Calculated properties

Crystal  Symmetry  System  Theory  Remark  Result  experiment
PbB2ZrS3O3  P1  -  PBEsol  -  cell volume per atom 16.8 Å³ per atom  -
Pt2LaMg2  I4/mmm, #139  -  SCAN+rVV10  -  computed energy band gap 0.00 eV  -
CdZn4S3Te2  R3m  -1.5% biaxial strain in the (11-20) plane  PET-OMAD-S (machine-learned potential)  without LO-TO splitting  highest optical phonon frequency at Γ 333 cm-1  -
TaSi2  Cmcm, #63  -  PBEsol  -  enthalpy of formation -0.36 eV per atom  TaSi2 (P6222): formation enthalpy = -28 kcal/mol (approximate value)
OsYNaH6  F-43m, #216  -  HSE06  -  enthalpy of formation -0.60 eV per atom  -
rhombohedral LaAlO3  R-3c  -3% biaxial strain in the (0001) plane  vdW-DF-cx  -  E(ε) − E(0) 28.97 meV atom⁻¹; mean in-plane normal stress in the tension-positive convention -14.54 GPa  -
InCuCd2Se4  Cm, #8  -  HSE06  -  cell volume per atom 26.9 Å³ per atom  -
ZnAuZr2  I4/mmm, #139  -  PBEsol  -  density of electronic states g(E) within roughly 0.2 eV on either side of the Fermi level 0.885 states/eV per atom; Fermi-surface average of vF 4.857 10⁵ m/s; Hill-averaged shear modulus GH 39.50 GPa; polycrystalline Young's modulus (Hill) 107.2 GPa; elastic stiffness c11 152.8 GPa; elastic stiffness c12 94.58 GPa  -
NiFe2Te3  R-3c, #167  -  PBEsol  -  compression modulus 135 GPa  -
Al5Mn  P-62m, #189  +1.5% biaxial (0001) strain at constant perpendicular cell length  r2SCAN  -  mean distance to the closest neighbouring atom 2.644 Å; minimum first-shell distance around Mn 2.690 Å; maximum distance from Mn to its first-shell neighbors 2.729 Å  -
AlGaS3  Cc, #9  -  PBEsol  -  compression modulus 34 GPa  -
tetragonal TiSrO3  I4/mcm, #140  uniaxial strain ε = -1% along [100]  HSE06  -  computed direct band gap 3.381 eV  unstrained TiSrO3 (I4/mcm): band gap = 3.2 eV (single crystal, 4.2 K, spectroscopic ellipsometry)
AlN  F-43m  +1.5% biaxial strain in the (001) plane  r2SCAN  -  computed direct band gap 4.685 eV  AlN (F-43m): smallest direct gap = 5.93 eV (film, spectroscopic ellipsometry)
AlTiC2  P4/mmm, #123  in the HfAlC2 lattice  r2SCAN  -  minimum optical phonon frequency ω_min at the Γ point (imaginary modes negative) 173.1 cm-1  -
CuRu2Nb3  P4/mmm, #123  -  r2SCAN  -  cell volume per atom 15.5 Å³ per atom  -
SnSi5C6  P3m1  -  HSE06  -  computed energy band gap 1.58 eV  -